Computed values

Calculations on eta-TiNi3 (space group P63/mmc) with revTPSS yield a rigidity modulus μ of the isotropic aggregate of 115 GPa, an isotropic Young's modulus of 295 GPa, an effective isotropic Poisson ratio of 0.280, a c$_{11}$ of 388 GPa, a c$_{12}$ of 152 GPa and a c$_{13}$ of 126 GPa.
Calculations on AgAuTe$_4$ (space group No. 13) with PBEsol yield a rigidity modulus μ of the isotropic aggregate of 23.8 GPa, an isotropic Young's modulus of 59.4 GPa, an effective isotropic Poisson ratio of 0.248, a c$_{11}$ of 68.8 GPa, a c$_{12}$ of 31.2 GPa and a c$_{13}$ of 23.6 GPa.
Calculations on rock-salt titanium(III) nitride with optB88-vdW yield a rigidity modulus μ of the isotropic aggregate of 191 GPa, an isotropic Young's modulus of 468 GPa, an effective isotropic Poisson ratio of 0.226, a c$_{11}$ of 600 GPa, a c$_{12}$ of 127 GPa and a c$_{13}$ of 127 GPa. In experiments on it, the shear modulus is 210 GPa (polycrystal, 298 K), the Young's modulus is 343 GPa, the Poisson's ratio is 0.19 (cubic), the C11 is 625 GPa (cubic) and the C12 is 171 GPa (cubic).
Calculations on monoclinic gallia with PBEsol yield a rigidity modulus μ of the isotropic aggregate of 72.6 GPa, an isotropic Young's modulus of 191 GPa, an effective isotropic Poisson ratio of 0.312, a c$_{11}$ of 222 GPa, a c$_{12}$ of 117 GPa and a c$_{13}$ of 130 GPa. When it is measured, the shear modulus is 79.9 GPa (single crystal, resonant ultrasound spectroscopy), the Young's modulus is 228 GPa (β, Voigt average from measured single-crystal stiffnesses) and the Poisson's ratio is 0.295 (β, Voigt average from measured single-crystal stiffnesses).
With revPBE+D3, we obtain for rhombohedral BiFeO3 (space group R3c) a rigidity modulus μ of the isotropic aggregate of 38.4 GPa, an isotropic Young's modulus of 103 GPa, an effective isotropic Poisson ratio of 0.342, a c$_{11}$ of 212 GPa, a c$_{12}$ of 124 GPa and a c$_{13}$ of 54.9 GPa. As measured, BiFeO3 (R3c) has a C11 of 215 GPa (by acoustic pump-probe spectroscopy, on a single crystal).
With HSE06, we obtain for ZnCr2O4 (space group Fd-3m) a rigidity modulus μ of the isotropic aggregate of 84.1 GPa, an isotropic Young's modulus of 221 GPa, an effective isotropic Poisson ratio of 0.316, a c$_{11}$ of 287 GPa, a c$_{12}$ of 157 GPa and a c$_{13}$ of 157 GPa.
Calculations on A15 trimolybdenum silicide with PBE yield a rigidity modulus μ of the isotropic aggregate of 129 GPa, an isotropic Young's modulus of 330 GPa, an effective isotropic Poisson ratio of 0.279, a c$_{11}$ of 466 GPa, a c$_{12}$ of 141 GPa and a c$_{13}$ of 141 GPa. In the lab, it shows a Young's modulus of 304.11 GPa and a C11 of 505 GPa (single crystal, nanoindentation).
Calculations on A15 trivanadium silicide (space group No. 223) with LDA yield a rigidity modulus μ of the isotropic aggregate of 43.6 GPa, an isotropic Young's modulus of 123 GPa, an effective isotropic Poisson ratio of 0.408, a c$_{11}$ of 246 GPa, a c$_{12}$ of 212 GPa and a c$_{13}$ of 212 GPa. Measurements on it find a Young's modulus of 213 GPa (ultrasonic), a Poisson's ratio of 0.298, a C11 of 233.6 GPa (A15, single crystal, 77 K) and a C12 of 120.9 GPa (A15, single crystal, 298 K).